Calculated properties

Within r2SCAN+U, tetragonal Ba₄SrFeSb₂O₁₂ (#139) is found to have a volume of 14.6 Å³/atom.
Within r2SCAN+U, Ti2O3 (Pbcn) is found to have a volume of 10.4 Å³/atom. In experiments on Ti2O3 (R-3c), the volume is 10.53 Å³/atom (diffraction).
Within rev-vdW-DF2, trigonal SiN₂S₃O₁₄ (#150) is found to have a volume of 15.1 Å³/atom.
cubic SiS₂ (silicon(IV) sulfide) (#199) was studied in r2SCAN, where its volume equals 28.6 Å³/atom. Experiment gives SiS2 (I-42d) a volume of 21.34 Å³/atom (diffraction).
Within r2SCAN, triclinic BeB₂O₄ (#2) is found to have a volume of 7.1 Å³/atom.
SrAl2Bi2 (R-3m) was studied in HSE06+D3, where its volume equals 30.3 Å³/atom.
SbTeI (C2/m) was studied in r2SCAN+D4, where its volume equals 36.3 Å³/atom. As measured, SbTeI (C2/m) has a volume of 34.63 Å³/atom (diffraction).
B-diniobium pentoxide (#15) was studied in r2SCAN+rVV10, where its volume equals 11.9 Å³/atom. In the lab, it shows a volume of 11.91 Å³/atom (diffraction).
cubic LiTaOsSi (#216) was studied in HSE06, where its volume equals 13.7 Å³/atom.
Within r2SCAN, rhombohedral Pb₂Pt₃O₈ (#166) is found to have a volume of 14.8 Å³/atom.
hexagonal Nb₂AsSe₂ (#194) was studied in r2SCAN, where its volume equals 20.5 Å³/atom.
Within r2SCAN, orthorhombic TaTcSi (#62) is found to have a volume of 15.0 Å³/atom.
orthorhombic InGa₂N₃ (#36) was studied in HSE06, where its volume equals 12.6 Å³/atom.
Within r2SCAN, tetragonal Mn₄AsTe₂ (#139) is found to have a volume of 24.7 Å³/atom.
Within r2SCAN, trigonal VFe₂Al₃ (#164) is found to have a volume of 13.1 Å³/atom.
Within r2SCAN, cubic Na₄Ga₃Si₃O₁₂Br (#218) is found to have a volume of 15.8 Å³/atom.
Within r2SCAN+rVV10, rhombohedral InSnI₃ (#161) is found to have a volume of 43.7 Å³/atom.
Within r2SCAN, rhombohedral Al₄B₉ (#166) is found to have a volume of 8.6 Å³/atom.
Within r2SCAN, tetragonal MgMnPd (#129) is found to have a volume of 16.3 Å³/atom.
Within r2SCAN+U, triclinic Nb₂VO₄ (#1) is found to have a volume of 12.8 Å³/atom.
monoclinic CsRh₅S₈ (#12) was studied in r2SCAN, where its volume equals 19.1 Å³/atom.
Within r2SCAN, monoclinic LiYGe₂Se₄ (#8) is found to have a volume of 23.5 Å³/atom.
Within r2SCAN+rVV10, trigonal Nb₃TeBr₄Cl₃ (#156) is found to have a volume of 26.2 Å³/atom.
Within r2SCAN, In3S4 (C2/m) is found to have a volume of 23.8 Å³/atom. As measured, In3S4 (Fd-3m) has a volume of 22.02 Å³/atom (diffraction).